DFT results

According to DFT-PBEsol, a (101) slab of Ga2Sn2Bi (I4/mmm, No. 139) (11.2 Å thin film) has a surface energy γ of 0.51 J m-2.
At the DFT-r2SCAN level, PbN3Br (P21/m) shows a volume per atom of 18.3 Å³ per atom.
At the optPBE-vdW level, Mg4Pd9AuP4 (Cm) (far pair) shows a density of electronic states g(E) within roughly 0.4 eV on either side of the Fermi level of 0.256 states/eV per atom.
According to DFT-HSE06, PbTaNbV2O11 (R3m, No. 160) has an onset of the high-absorption region (α ≥ 10/μm) of 4.670 eV, a reflectivity R(λ = 589 nm) of 12.26 %, a real refractive index (589 nm) of 2.077, a 589 nm extinction coefficient of 0.000, a real refractive index (193 nm) of 2.301 and a 193 nm extinction coefficient of 1.260.
At the HISS level, a (110) slab of CsClF (I4/mmm, No. 139) (6.0 Å thin film) shows a calculated lowest direct band-gap energy E_dir of 5.881 eV.
At the BLYP level, cubic K2SiF6 shows a calculated band-gap energy of 7.09 eV. In the lab, it shows an optical gap of 9.6 eV (powder, 7.3 K, exciton peak in synchrotron VUV luminescence excitation spectrum).
At the DFT-r2SCAN level, B5N3P2 (Imm2, No. 44) shows a unit cell dimension a of 2.836 angstrom, a unit-cell edge length b of 14.33 angstrom and a c of 3.949 angstrom.
At the HSE06+D3(BJ) level, a sheet of Ti2SiAsTe2 (P-4m2) (2 layers) (remark: doubtful) shows a work function Φ of 4.76 eV.
According to DFT-r2SCAN, hafnium on the zirconium site (Hf_{Zr}) in CrB-type ZrAl (Cmcm, No. 63) (1 in every 12 substituted) has a unit cell dimension a of 3.360 angstrom, a unit-cell edge length b of 10.90 angstrom, a c of 4.274 angstrom, a mean dopant–neighbour distance over the 13 closest atoms of 3.119 angstrom and a change in average atomic volume of -0.378 %.
According to WC, Y5N (R-3m) has a calculated band-gap energy of 0.00 eV.
At the DFT-HSE06 level, lead on the magnesium site (Pb_{Mg}) (next to 12 Mg) in Mg14YMn (P-6m2, No. 187) (1 in every 42 substituted) shows a density of electronic states g(E) within roughly 0.4 eV on either side of the Fermi level of 0.401 states/eV per atom, a spin polarisation in the vicinity of the Fermi level of -5.44 % and a maximum spin magnetic moment on a single atom of 4.423 μB.
At the DFT-r2SCAN level, Sn substituting for Si (4-fold site) in Mo2CoNiSi2 (R3m) (1 in 8) shows a density of electronic states g(E) within roughly 0.4 eV on either side of the Fermi level of 0.895 states/eV per atom.
At the HSE06+D3(BJ) level, a 2D slab of Ga2S2Te (R-3m, No. 166) (2L) shows a calculated band-gap energy of 0.00 eV.
According to r2SCAN+SOC, Nb substituting for Ta (site 1 of 2) in Zr2Ta2MoC5 (Cm) (1 in 6) has a density of electronic states g(E) within roughly 0.4 eV on either side of the Fermi level of 0.290 states/eV per atom.
According to DFT-PBEsol, selenium on the phosphorus site (Se_{P}) in W3P (I-42m, No. 121) (25% Se doping) has a density of electronic states g(E) within roughly 0.4 eV on either side of the Fermi level of 0.632 states/eV per atom.
At the DFT-PBEsol level, a neutral vacant iridium site (Va_{Ir}) in NaCaIrH6 (F-43m, No. 216) (72-atom supercell) (remark: doubtful: the moment doesn't fit the electron count, so bands are partly filled on this k-mesh) shows a total magnetization of the cell of 0.777 μB and a maximum spin magnetic moment on a single atom of 0.018 μB.
According to DFT-HSE06, Cd2STe (I-42d, No. 122) has a volume per atom of 30.0 Å³ per atom.
At the SCAN+rVV10 level, iridium on the magnesium site (Ir_{Mg}) (site 1 of 2) in Mg2SiO4 (P-3m1, No. 164) (1 in every 12 substituted) shows a substitution energy of 8.83 eV.
According to DFT-PBEsol, a (010) slab of CaNb2O6 (C2/m, No. 12) (5.7 Å thin film) has an ionisation energy of 6.53 eV.
At the DFT-r2SCAN level, the (311) surface of VCo3 (Pm-3m) (4.2 Å film) (remark: doubtful: this method may have relaxed the cell to another structure than the given one) shows a surface energy γ of 2.65 J m-2.
According to BLYP, nitrogen on the oxygen site (N_{O}) (6-fold site) in A-type Y2O3 (1 in every 18 substituted) (remark: doubtful: differences from other cells or methods may come from unequal k-meshes, smearings or other settings) has a maximum spin magnetic moment on a single atom of 0.796 μB.
At the DFT-HSE06 level, a neutral vacant selenium site (Va_{Se}) in HgZnSe2 (P-4m2, No. 115) (vs. pure elements, 32 atoms/cell) shows a ΔE_f of 1.95 eV.
At the DFT-HSE06 level, a (110) slab of BSi2As (I-42d, No. 122) (7.2 Å thin film) shows a calculated band-gap energy of 0.00 eV.
According to DFT-PBEsol, a (110) slab of Zn2SeTe (I-42d, No. 122) (14.5 Å thin film) has an electron affinity of 3.79 eV.